Computed values

ordered Cs0.5Rb0.5BrF [I4mm] was studied in r2SCAN+D4, where its ε(0) equals 8.3.

Within r2SCAN+D3(BJ)-ATM, Zn2SiO4 [I-42d] (at 9 GPa) is found to have an ε(0) of 10.8. In experiments on Zn2SiO4 (R-3) at ambient pressure, the static permittivity is 6.6 (polycrystal, millimetre-wave dielectric measurement).

Within DFT-PBEsol, Ca3TaN3 [Cmcm] (remark: doubtful) is found to have an ε(0) of 20.5.

LiZrRuBi [F-43m] was studied in DFT-PBEsol (remark: doubtful), where its ε(0) equals 37.1.

Cd2Zr3O8 [C2/m] was studied in DFT-r2SCAN, where its ε(0) equals 18.1.

Within DFT-r2SCAN, SrHOI [P63mc] (-2% biaxial strain in the (0001) plane) is found to have an ε(0) of 6.7.

ordered Mg0.75Cd0.25S0.25Se0.25Te0.5 [Cm] (under an applied pressure of 2 GPa) was studied in DFT-r2SCAN, where its ε(0) equals 7.5.

KNa2CdH5 [Immm] (in the unit cell of KNa2MgH5) was studied in DFT-r2SCAN, where its ε(0) equals 13.4.

Within DFT-r2SCAN, Mg2SnO4 [P-3m1] is found to have an ε(0) of 12.8. When Mg2SnO4 (alloy, Fd-3m) is measured, the static permittivity is 7.6 (microwave cavity).

Within DFT-r2SCAN, ordered Cd0.4Zn0.6S0.6Se0.4 [Imm2] (+2% (010) biaxial strain) is found to have an ε(0) of 9.7.

matlockite-type BaFCl was studied in DFT-r2SCAN, where its ε(0) equals 8.3.

Hf3SnO8 [I-42m] (+1.2% (001) biaxial strain) was studied in r2SCAN+D3(BJ)-ATM, where its ε(0) equals 117.3. As measured, unstrained Hf3SnO8 (alloy, Pbcn) has a static permittivity of 13 (dielectric measurement).

Within DFT-PBEsol, Cd2TiSe2S2 [Fmm2] is found to have an ε(0) of 13.2.

Within DFT-r2SCAN, ZnTiO3 [P-1] (+2% (001) biaxial strain) is found to have an ε(0) of 23.2. In the lab, unstrained ZnTiO3 (ilmenite, R-3) shows a static permittivity of 19 (ceramic, microwave, 10 GHz).

Within DFT-r2SCAN, Li2MgZnN2 [R3m] (+3% shear strain between [11-20] and [1-100]) is found to have an ε(0) of 12.1.

Within DFT-r2SCAN, Li2CdThTe4 [P2/m] is found to have an ε(0) of 42.7.